Calculated properties

monoclinic Si2Te3 (space group C2/m) | HSE06 | calculated energy gap 1.95 eV; vs lab value: Si2Te3 (P-31c): band gap = 2.2 eV
monoclinic CuTe (space group P2_1/c) | r2SCAN+rVV10 | calculated energy gap 0.00 eV
pyrite-type IrTe2 | r²SCAN | calculated energy gap 0.00 eV; vs lab value: IrTe2 (C2/m): band gap = 0 eV (a metal, no gap)
tetragonal MgAl2S4 (space group I-4) | an optimally tuned hybrid | calculated energy gap 5.49 eV; vs lab value: MgAl2S4 (Pnma): band gap = 4.33 eV (single crystal, 13 K, optical absorption)
hexagonal Na2S (space group P6_3/mmc) | HSE06 | calculated energy gap 2.74 eV
Sr2NbO3N (space group Cmcm) | HSE06 | calculated energy gap 1.51 eV
Ca2GdSiBr3 (space group P4/mmm) | r²SCAN | calculated energy gap 0.00 eV
monoclinic KBiP2S6 (space group P2_1) | HSE06 | calculated energy gap 3.07 eV; vs lab value: optical gap = 2.3 eV (give or take 0.1, at room temperature, by diffuse reflectance, on a powder)
LiMo2S4F (space group P3m1) | r2SCAN+rVV10 | calculated energy gap 0.80 eV
tetragonal ThMnPN (space group P4/nmm) | r²SCAN | calculated energy gap 0.82 eV
tetragonal SrLa2Sc2O7 (space group I4/mmm) | PBE0 | calculated energy gap 5.72 eV
monoclinic InI2Br (space group C2/m) | r2SCAN+rVV10 | calculated energy gap 2.17 eV
rhombohedral Mn3Co3Zn (space group R-3) | r²SCAN | calculated energy gap 0.00 eV
monoclinic Hf5Sn2Te3Se9 (space group Cm) | r2SCAN+rVV10 | calculated energy gap 0.09 eV
GeAs4Te7 (space group P-3m1) | evGW0 | calculated energy gap 0.44 eV
cubic LiTiS2 (space group Fd-3m) | PBE | calculated energy gap 0.00 eV
orthorhombic CeNiB4 (space group Cmmm) | r²SCAN | calculated energy gap 0.00 eV
monoclinic Mn3Mo3O8 (space group C2/m) | r2SCAN+U | calculated energy gap 0.62 eV
monoclinic BeP2O6 (space group C2/m) | r2SCAN+rVV10 | calculated energy gap 7.03 eV
trigonal PbGe2O6 (space group P-31m) | HSE06 | calculated energy gap 1.65 eV
PbSO3 (space group P21/m) | r²SCAN | calculated energy gap 3.75 eV
orthorhombic BaGaF5 (space group P2_12_12_1) | r²SCAN | calculated energy gap 7.11 eV
cubic CsAuF4 (space group Pm-3m) | r²SCAN | calculated energy gap 3.18 eV
Si3B4O12 (space group R3) | DD-r2SCANH | calculated energy gap 12.42 eV
orthorhombic Mg3TeSe2 (space group Imm2) | an optimally tuned hybrid with spin-orbit coupling | calculated energy gap 3.85 eV
gamma-ZrH | PBE | calculated energy gap 0.00 eV
orthorhombic NaCuS (space group Pnma) | HSEsol | calculated energy gap 1.12 eV
LiAlSi4O10 (space group P2) | an optimally tuned hybrid | calculated energy gap 9.78 eV
cubic K3Y3Sb4 (space group I-43d) | r²SCAN | calculated energy gap 1.13 eV
monoclinic Ni3Te2 (space group P2_1/m) | PBE | calculated energy gap 0.00 eV
Tl2CaF4 (space group Pbam) | HSE06 | calculated energy gap 3.30 eV
Na2LiYBi2 (space group P-4m2) | HSE06 | calculated energy gap 1.70 eV